crystal	symmetry	functional	calculated band gap [eV]	measured
BiSi2Se6	P-1, #2	r2SCAN+rVV10	1.91	-
KNbMoO6	P41, #76	HSE06 with spin-orbit coupling	4.09	-
BaB3C2N	Pmma, #51	HSE06	0.00	-
CsRb5Te3	Pnma	DD-r2SCANH with spin-orbit coupling	3.36	-
fluorite-type PbO2	-	HSE06	0.00	PbO2 (β, P42/mnm): optical gap 1.7 eV
GaZrO4	P21/c, #14	r2SCAN	1.46	-
rock-salt ZnO	Fm-3m	HSE06	2.74	ZnO (adamantine, P63mc): band gap 3.3 eV (300 K)
Re(NH3)2O(OH)2·2H2O	P-1, #2	HSE06+D3	0.73	-
CoBr2	Pna21, #33	HSE06	3.84	CoBr2 (P-3m1): band gap 3.0 eV (film, 1 layer, scanning tunnelling spectroscopy)
Y2MoO5	I4/m, #87	r2SCAN	0.83	-
Cu2ScAlCr8S16	P-4m2, #115	r2SCAN	1.33	-
Ag4PtSe3	C2/m, #12	r2SCAN+rVV10	0.00	-
CuInXeBr4	P2/c, #13	r2SCAN+rVV10	1.26	-
CsNa7S20	Pm	HSE06	2.78	-
NaCr4N4	I4/m, #87	r2SCAN	0.00	-
Nb2V5Cu3	P2/m, #10	r2SCAN	0.00	-
Sc2S3	R-3	HSE06	2.45	Sc2S3 (Fddd): band gap 2.8 eV
NaRa4B3N6	Im-3m, #229	HSE06	2.50	-
MgSc2S4	Pbam, #55	HSE06	1.69	MgSc2S4 (Fd-3m): band gap 3.0 eV (powder, 300 K, optical)
rocksalt AgBr	-	HSE06	2.02	band gap 2.7 eV (indirect)
B14C	P1, #1	SCAN	1.26	-
Zn3InBi3	C222, #21	r2SCAN+rVV10	0.00	-
Ag2Th2N2TeSe	R3m	HSE06	0.90	-
HgCd4Te5	R3m, #160	HSE06+D3	1.13	HgCd4Te5 (alloy, F-43m): band gap 1.05 eV (300 K, optical transmission)
BiRuO4	C2/c, #15	HSE06	1.18	-
Ca2CoO4	Fddd, #70	PBE0	3.67	-
MnSi2B2O8	Pnma, #62	r2SCAN+U	5.26	-
Hg2Zn3Te5	P3221, #154	r2SCAN+rVV10	0.67	-
Nb4VN6	P-31m	r2SCAN	0.00	-
Sr3Fe3N5	P-1, #2	HSE06	2.11	-
monoclinic GeP	C2/m	GW (G₀W₀@r2SCAN)	1.65	band gap 0.9 eV
MgZn2GaN3	P63mc	HSE06	1.43	-